Computed values

At the HSE06 level, the (100) surface plane of tetragonal ordered In0.8Al0.2P (space group I-4m2, #119) (4.1 Å film) shows a theoretical band gap of 2.51 eV. When In0.8Al0.2P (P63mc) is measured, the band gap is 1.8 eV (nanostructure, 300 K, broad cathodoluminescence peak assigned to the shell).
According to HSE06, a neutral V_O center in trigonal SrNiTeO6 (space group P312, #149) (27-atom cell) has a theoretical widest gap near the Fermi level of 2.640 eV, a theoretical gap between filled and empty levels of 2.640 eV, a net spin moment of the cell of 2 μB and a largest spin moment on one atom of 0.883 μB.
At the r2SCAN level, a neutral V_Au center in orthorhombic Ir2AuZn4 (space group Cmmm, #65) (28-atom cell) shows a mean outward shift of the defect site's first shell of neighbours of -0.076 Å and a largest shift of a host atom of 0.134 Å.
According to HSE06, N substituting for P in KGaPH (space group P3m1) (1 in 9) has a lattice constant a of 3.859 Å, a lattice constant c of 6.070 Å, a mean distance from the doped site to its 3 nearest neighbours of 1.979 Å and a change in volume per atom of -3.077 %.
According to HSE06, a Pb_Ag center (next to 10 Ag and 2 Sn) in tetragonal Ag8Sn (space group I4/mmm, #139) (1 in 24) has a substitution energy of 0.51 eV.
According to PBEsol, Sb substituting for Si (9-fold site) in NbMoSi (space group P31m) (1 in 9) has a density of states within about 0.4 eV of the Fermi level of 0.408 states/eV per atom.
At the PET-MAD-S 1.6+D3(BJ) (machine-learned potential) level, rhombohedral ordered Mg0.4Cd0.6S0.6Se0.4 (space group R3m, #160) shows a volume of 25.2 Å³/atom.
At the r2SCAN level, a Cl_S center (6-fold site) in hexagonal Ta3S4 (space group P63/m, #176) (1 in 16) shows a substitution energy of 1.37 eV.
According to r2SCAN+SOC, a Cd_Sc center in tetragonal ScZrRuGa (space group P4mm, #99) (1 in 8) has a density of states within about 0.4 eV of the Fermi level of 0.344 states/eV per atom.
At the rMS-RPBEl level, the (10-10) surface plane of hexagonal Pd3Cu (space group P63/mmc, #194) (9.3 Å film) shows a work function of 4.80 eV.
At the PBEsol level, a film with its surfaces parallel to the (100) planes of PdNiP (about 14 Å thick (on the ordered crystal's own axes), with Mn for the outermost Ni) shows a density of states within about 0.2 eV of the Fermi level of 0.523 states/eV per atom, a spin polarisation near the Fermi level of -10.29 % and a largest spin moment on one atom of 2.838 μB.
According to OFR2, rhombohedral Pb4SO7 (space group R3, #146) (remark: doubtful: the average over energy may be far from the value at the Fermi level itself, and can even change the other way) has a density of states within about 0.4 eV of the Fermi level of 0.467 states/eV per atom.
According to LDA, the (100) surface plane of tetragonal MgAg2GeO4 (space group I-4, #82) (10.0 Å film) (remark: doubtful: it includes the strain energy of another functional's geometry) has a surface energy of 1.07 J/m2.
According to r2SCAN, orthorhombic Rb2GeClBr3 (space group Immm, #71) has a volume of 35.0 Å³/atom.
According to HSE06, I substituting for S (site 3 of 8) in Cd5Hg3S8 (space group P3m1) (1 in 24) has a theoretical gap between filled and empty levels of 0.000 eV.
At the HISS level, the (100) surface of FrK2NbO4 (space group I-42m) (9.7 Å film) shows a theoretical band gap of 4.85 eV.
At the r2SCAN level, the (010) surface plane of monoclinic ZrNbNiP (space group P21/m, #11) (8.9 Å film) shows a mean distance to the nearest neighbour of 2.403 Å, a distance between the film's outermost nuclei of 7.283 Å and a shortest distance between two atoms of 2.214 Å.
According to r2SCAN, monoclinic PbHf2ZrO7 (space group P21/m, #11) has a mean distance from Hf to its 6 nearest neighbours of 2.087 Å.
According to r2SCAN, a neutral Ca_La center in tetragonal Ca2LaAlN (space group P4/mmm, #123) (30-atom cell) has a density of states within about 0.4 eV of the Fermi level of 0.694 states/eV per atom.
At the r2SCAN+D3(BJ) level, rhombohedral CdAt2 (space group R-3m, #166) (remark: doubtful) shows a hole mass (harmonic mean over directions) of 0.767 m_e.
According to r2SCAN, the (001) surface plane of orthorhombic Nb11W (space group Immm, #71) (4.9 Å film) has a work function of 3.62 eV.
According to LAK, a Mg_Ca center (6-fold site) in rhombohedral Ca4IrO6 (space group R-3c, #167) (1 in 16) has a theoretical widest gap near the Fermi level of 2.826 eV and a theoretical gap between filled and empty levels of 0.000 eV.
At the optPBE-vdW level, a P_N center in tetragonal CaCo2Si2N (space group I4/mmm, #139) (1 in 5) shows a density of states within about 0.4 eV of the Fermi level of 0.424 states/eV per atom.
According to HSEsol, the (10-10) surface plane of hexagonal Fe6SiGe2 (space group P-62m, #189) (5.6 Å film) has a work function of 4.68 eV.
At the PBEsol level, a Pt_Sn center in rhombohedral Au5Sn (space group R32, #155) (25% Pt) (remark: doubtful) shows a density of states within about 0.4 eV of the Fermi level of 0.364 states/eV per atom.
At the PBEsol level, orthorhombic MgZn2S2Se (space group Imm2, #44) shows a bulk modulus of 66 GPa.
At the r2SCAN level, the (110) surface plane of tetragonal Ba3O2 (space group I41md, #109) (5.5 Å film) shows a surface energy of 0.30 J/m2.
At the HSEsol level, the (100) surface of Rh2AgGa2 (space group P4/mbm) (10.6 Å film) (remark: doubtful) shows a work function of 4.46 eV.
At the HSEsol level, the (11-20) surface plane of rhombohedral ordered ScAs0.5Sb0.5 (space group R-3m, #166) (3.9 Å film) shows a theoretical smallest direct gap of 1.496 eV.
According to r2SCAN, a neutral In_i center in trigonal La3RhPt2In3 (space group P31m, #157) (27-atom cell) (remark: doubtful: a label or description may not fit the structure that was computed) has a density of states within about 0.4 eV of the Fermi level of 0.573 states/eV per atom.
According to r2SCAN, a Ge_P center (next to 4 Al) in trigonal GaAl5N3P3 (space group P3m1, #156) (1 in 12) (remark: doubtful) has a substitution energy of 2.32 eV.
According to optB88-vdW, a neutral V_La center in tetragonal La2Pd4NiSb3 (space group P-4m2, #115) (30-atom cell, from the pure elements) (remark: doubtful: it includes the strain energy of another functional's geometry) has a formation energy of 4.14 eV.